DFT results

crystal, symmetry, case, functional, remark, volume [Å³/atom], experimental value
orthorhombic Ba₂O₉SrTi₃, Pmm2, +0.5% axial strain in the [100] direction, rigid-ion Morse (force field), doubtful, 12.6, -
LiNbO3-type MgO₃Sn, -, -2% axial strain in the [0001] direction, GGA-PBEsol, -, 11.1, -
cubic F₆Na₂Ni, Fm3̄m, -, GGA-PBE, -, 12.6, -
Ga2B2N3As, Pmm2, at 4 GPa, DFT-LDA, -, 12.3, -
Al4PbSi, R3m, -, MACE-MPA-0 (machine-learned potential), doubtful: it relaxed to a cell whose proportions differ from the given one's by over 8%, 21.0, -
monoclinic LiNaSe₄Y₂, Cm, -, DFT-LDA, -, 22.7, -
orthorhombic BiHf₂KO₆, Amm2, -1.5% isotropic strain within the (100) plane, GGA-PBEsol, -, 13.6, -
spinel Al₂MgS₄, -, -0.5% isotropic strain within the (001) plane, GGA-PBE, -, 19.2, unstrained Al2MgS4 (Pnma): volume 19.10 Å³/atom (diffraction)
rhombohedral GaInO₄Zn, R3m, -, GGA-PBE, -, 12.1, -
rhombohedral AgCu₃O₂, R3̄m, -, GGA-PBEsol, -, 13.8, -
FePt2Ni9, Cmmm, +1.5% biaxial strain in the (001) plane, GGA-PBE, -, 12.0, -
rhombohedral GaN₇Sc₆, R3̄m, -, DFT-LDA, -, 10.6, -
Zr3PtS8, R-3m, -1% biaxial strain in the (11-20) plane, GGA-PBE, -, 22.4, -
orthorhombic NbO₄W, Cmmm, -, PBE+U, -, 11.6, -
cubic Cl₃HgK, Pm3̄m, at a pressure of 0.5 GPa, PET-MAD-S 1.6 (machine-learned potential), -, 28.8, -
10H-SiC, P3m1, -1% uniaxial strain along [1-100], Tersoff (force field), -, 9.7, unstrained SiC (P3m1): volume 10.34 Å³/atom (diffraction)
trigonal O₃Pr₂, P3̄m1, -1.5% axial strain in the [11̄00] direction, SevenNet-0 (machine-learned potential), -, 16.1, unstrained O3Pr2 (P321): volume 15.40 Å³/atom (diffraction)
monoclinic GeO₈SiSn₂, P2/m, -, PET-MAD-S 1.6 (machine-learned potential), -, 10.3, -
Pt, Fm-3m, at 3 GPa, SCAN, -, 14.8, Pt (Fm-3m) at ambient pressure: volume 15.09 Å³/atom (diffraction)
tetragonal O₄SnZr, P4̄m2, -, GGA-PBE, -, 11.7, -
trigonal Al₂AsP, P3m1, +3% isotropic strain within the (0001) plane, MACE-MPA-0 (machine-learned potential), -, 23.0, -
trigonal GaInN₂, P3m1, -, vdW-DF2, -, 15.1, -
trigonal CdMgO₆Zn₄, P3m1, -0.8% isotropic strain within the (0001) plane, GGA-PBE, -, 12.9, -
tetragonal CuOTl, P4₃22, -, GGA-PBEsol, -, 20.0, -